Calculated properties

monoclinic Zn2Ag3CuSr4 in Cm, monoclinic, +2% isotropic strain within the (001) plane by r2SCAN -> cell length a 7.796 Å, unit-cell edge length b 9.847 Å, length of lattice vector c 7.556 Å, density 5.252 g/cm^3, average nearest-neighbor distance ⟨dNN⟩ 2.855 Å, shortest Sr–X distance (X in the first shell) 3.280 Å
monoclinic Al5NiWTi in P2, monoclinic by r2SCAN -> cell length a 4.862 Å, unit-cell edge length b 5.301 Å, length of lattice vector c 4.982 Å, density 6.079 g/cm^3, average nearest-neighbor distance ⟨dNN⟩ 2.625 Å, angle β between the conventional lattice vectors a and c 115.2 °
monoclinic Pd2HfSe6 in C2/m, monoclinic, +1% isotropic strain within the (010) plane by r2SCAN+rVV10 -> cell length a 12.35 Å, unit-cell edge length b 3.697 Å, length of lattice vector c 10.44 Å, density 6.769 g/cm^3, average nearest-neighbor distance ⟨dNN⟩ 2.533 Å, shortest Pd–X distance (X in the first shell) 2.483 Å
tetragonal Sn2NbTiAs2 in P4mm, tetragonal, +1.5% isotropic strain within the (001) plane by r2SCAN -> cell length a 3.891 Å, length of lattice vector c 8.073 Å, density 7.173 g/cm^3, average nearest-neighbor distance ⟨dNN⟩ 2.697 Å, shortest Nb–X distance (X in the first shell) 2.706 Å, largest Nb–ligand distance in the first coordination shell 2.986 Å
orthorhombic TaY2N3O in Immm, orthorhombic by HSE06 -> cell length a 3.875 Å, unit-cell edge length b 3.977 Å, length of lattice vector c 12.24 Å, density 7.339 g/cm^3, average nearest-neighbor distance ⟨dNN⟩ 2.057 Å, shortest Y–X distance (X in the first shell) 2.181 Å
rhombohedral AlIn6P5Sb2 in R3m, rhombohedral by r2SCAN -> cell length a 4.254 Å, length of lattice vector c 73.61 Å, density 4.813 g/cm^3, average nearest-neighbor distance ⟨dNN⟩ 2.575 Å, shortest Sb–X distance (X in the first shell) 2.655 Å, largest Sb–ligand distance in the first coordination shell 2.822 Å
tetragonal Zr3HfO8 in I-42m, tetragonal by r2SCAN -> cell length a 5.081 Å, length of lattice vector c 10.43 Å, density 7.158 g/cm^3, average nearest-neighbor distance ⟨dNN⟩ 2.064 Å, shortest O–X distance (X in the first shell) 2.048 Å, largest O–ligand distance in the first coordination shell 2.086 Å
ZrPdSi in Pnma, at 6 GPa by r2SCAN -> cell length a 6.557 Å, unit-cell edge length b 3.857 Å, length of lattice vector c 7.538 Å, density 7.865 g/cm^3, average nearest-neighbor distance ⟨dNN⟩ 2.550 Å, shortest Si–X distance (X in the first shell) 2.460 Å [observed: ZrPdSi (Pnma): a = 6.59, b = 3.89, c = 7.57 Å (quoted from experiment, on the paper's own axes)]
tetragonal TaZrK2N6 in I4/mmm, tetragonal by r2SCAN -> cell length a 5.967 Å, length of lattice vector c 8.451 Å, density 4.795 g/cm^3, average nearest-neighbor distance ⟨dNN⟩ 2.247 Å
orthorhombic V2TiHfN4 in Pmm2, orthorhombic, +0.8% [001] uniaxial strain by r2SCAN -> cell length a 3.018 Å, unit-cell edge length b 4.271 Å, length of lattice vector c 6.055 Å, density 8.178 g/cm^3, average nearest-neighbor distance ⟨dNN⟩ 2.082 Å, shortest Ti–X distance (X in the first shell) 2.060 Å
triclinic C24H18N6 in P-1, triclinic, external pressure of 0.5 GPa by r2SCAN+D3(BJ) -> cell length a 6.640 Å, unit-cell edge length b 8.358 Å, density 1.451 g/cm^3, average nearest-neighbor distance ⟨dNN⟩ 1.154 Å, shortest C–X distance (X in the first shell) 1.081 Å, largest C–ligand distance in the first coordination shell 1.488 Å [observed: C24H18N6 (P-1): a = 6.899, b = 8.655, c = 9.67 Å (single crystal, 298 K, single-crystal X-ray diffraction, on the paper's own axes)]
monoclinic Sn7Ge5Si2 in Cm, monoclinic by r2SCAN -> cell length a 14.23 Å, unit-cell edge length b 4.301 Å, length of lattice vector c 12.96 Å, density 5.264 g/cm^3, average nearest-neighbor distance ⟨dNN⟩ 2.544 Å, angle β between the conventional lattice vectors a and c 95.94 °
tetragonal ZnPt5Fe2 in I4/mmm, tetragonal, nonmagnetic calculation by r2SCAN -> cell length a 3.799 Å, length of lattice vector c 15.27 Å, density 17.36 g/cm^3, average nearest-neighbor distance ⟨dNN⟩ 2.596 Å
monoclinic As2Se3 in C2/m, monoclinic by HSE06+D3 -> cell length a 13.77 Å, unit-cell edge length b 3.704 Å, length of lattice vector c 9.504 Å, density 5.320 g/cm^3, average nearest-neighbor distance ⟨dNN⟩ 2.456 Å, angle β between the conventional lattice vectors a and c 94.86 ° [observed: a = 13.37, b = 3.73, c = 9.31 Å (powder, diffraction, on the paper's own axes); As2Se3 (amorphous): density 4.63 g/cm³]
1T-TiS2 in P-3m1, trigonal, -1% [0001] uniaxial strain by r2SCAN+D3(BJ) -> cell length a 3.405 Å, length of lattice vector c 5.628 Å, density 3.290 g/cm^3, average nearest-neighbor distance ⟨dNN⟩ 2.415 Å, shortest S–X distance (X in the first shell) 2.415 Å, largest S–ligand distance in the first coordination shell 2.415 Å [observed: unstrained TiS2 (CdI2 type, P-3m1): a = 3.4, c = 5.69 Å; unstrained TiS2 (P-3m1): density 3.28 g/cm³]
orthorhombic W2NbTa in Pmmm, orthorhombic by r2SCAN -> cell length a 3.229 Å, unit-cell edge length b 4.548 Å, length of lattice vector c 4.581 Å, density 15.84 g/cm^3, average nearest-neighbor distance ⟨dNN⟩ 2.789 Å, shortest W–X distance (X in the first shell) 2.789 Å
HfRh2Cu in P4/mmm by r2SCAN -> cell length a 4.007 Å, length of lattice vector c 3.623 Å, density 12.79 g/cm^3, average nearest-neighbor distance ⟨dNN⟩ 2.701 Å
Ga3B3N4P2 in P3m1 by r2SCAN+rVV10 -> cell length a 2.922 Å, length of lattice vector c 17.94 Å, density 4.500 g/cm^3, average nearest-neighbor distance ⟨dNN⟩ 1.743 Å
WAl8 in I4/mmm by r2SCAN -> cell length a 8.693 Å, length of lattice vector c 3.721 Å, density 4.721 g/cm^3, average nearest-neighbor distance ⟨dNN⟩ 2.726 Å
monoclinic BaO4 in C2/c, monoclinic by r2SCAN -> cell length a 4.936 Å, unit-cell edge length b 8.423 Å, length of lattice vector c 6.744 Å, density 4.774 g/cm^3, average nearest-neighbor distance ⟨dNN⟩ 1.615 Å, angle β between the conventional lattice vectors a and c 92.57 °
CuInSTe in R3m by r2SCAN -> cell length a 4.209 Å, length of lattice vector c 20.29 Å, density 5.411 g/cm^3, average nearest-neighbor distance ⟨dNN⟩ 2.445 Å
Ti2Pt2SiGe in P21/m, at 8 GPa by r2SCAN -> cell length a 6.289 Å, unit-cell edge length b 3.780 Å, length of lattice vector c 7.369 Å, density 11.12 g/cm^3, average nearest-neighbor distance ⟨dNN⟩ 2.452 Å, ⟨d⟩ from the Pt site to its 12 NNs 2.747 Å
tetragonal Al6CuPt in P4/mmm, tetragonal, external pressure of 12 GPa by r2SCAN -> cell length a 3.843 Å, length of lattice vector c 7.426 Å, density 6.369 g/cm^3, average nearest-neighbor distance ⟨dNN⟩ 2.617 Å, shortest Al–X distance (X in the first shell) 2.584 Å, largest Al–ligand distance in the first coordination shell 2.763 Å
W2MoSe4Te2 in P3m1, -0.75% biaxial strain in the (0001) plane by HSE06+D3 -> cell length a 3.309 Å, length of lattice vector c 20.94 Å, density 8.657 g/cm^3, average nearest-neighbor distance ⟨dNN⟩ 2.571 Å, shortest Mo–X distance (X in the first shell) 2.668 Å, largest Mo–ligand distance in the first coordination shell 2.668 Å
monoclinic Al5IrTa2 in C2/m, monoclinic by r2SCAN -> cell length a 9.781 Å, unit-cell edge length b 5.612 Å, length of lattice vector c 5.521 Å, density 9.083 g/cm^3, average nearest-neighbor distance ⟨dNN⟩ 2.760 Å, angle β between the conventional lattice vectors a and c 123.8 °
monoclinic ZnCa2NSb in P21/m, monoclinic, -0.5% isotropic strain within the (100) plane by HSE06 -> cell length a 6.969 Å, unit-cell edge length b 4.005 Å, length of lattice vector c 8.248 Å, density 4.262 g/cm^3, average nearest-neighbor distance ⟨dNN⟩ 2.249 Å, shortest Sb–X distance (X in the first shell) 2.571 Å
davemaoite (CaSiO3) in Pm-3m, cubic by HSE06 -> cell length a 3.570 Å, density 4.240 g/cm^3, average nearest-neighbor distance ⟨dNN⟩ 1.933 Å, shortest Si–X distance (X in the first shell) 1.785 Å, largest Si–ligand distance in the first coordination shell 1.785 Å [observed: density 4.25 g/cm³ (perovskite)]
tetragonal CoScC2 in P4/nmm, tetragonal by r2SCAN -> cell length a 3.344 Å, length of lattice vector c 7.182 Å, density 5.289 g/cm^3, average nearest-neighbor distance ⟨dNN⟩ 1.757 Å [observed: a = 3.334, c = 7.292 Å (PbFCl-type or UCoC2-type structure)]
monoclinic CsHTe in P21/m, monoclinic by PBEsol -> cell length a 5.035 Å, unit-cell edge length b 5.920 Å, length of lattice vector c 7.773 Å, density 3.892 g/cm^3, average nearest-neighbor distance ⟨dNN⟩ 2.248 Å, angle β between the conventional lattice vectors a and c 105.6 °
monoclinic Ni3CoTi4Si4 in Pm, monoclinic by r2SCAN -> cell length a 6.129 Å, unit-cell edge length b 3.641 Å, length of lattice vector c 6.951 Å, density 5.768 g/cm^3, average nearest-neighbor distance ⟨dNN⟩ 2.378 Å, angle β between the conventional lattice vectors a and c 90.29 °
hexagonal Pb3Ni2IrLa3 in P-62m, hexagonal, -2.25% isotropic strain within the (0001) plane by r2SCAN -> cell length a 7.446 Å, length of lattice vector c 4.314 Å, density 10.80 g/cm^3, average nearest-neighbor distance ⟨dNN⟩ 2.894 Å, shortest Ir–X distance (X in the first shell) 2.896 Å, largest Ir–ligand distance in the first coordination shell 3.053 Å
tetragonal Zn2MnSrBaAs2O2 in I4mm, tetragonal by r2SCAN -> cell length a 4.180 Å, length of lattice vector c 19.12 Å, density 5.889 g/cm^3, average nearest-neighbor distance ⟨dNN⟩ 2.434 Å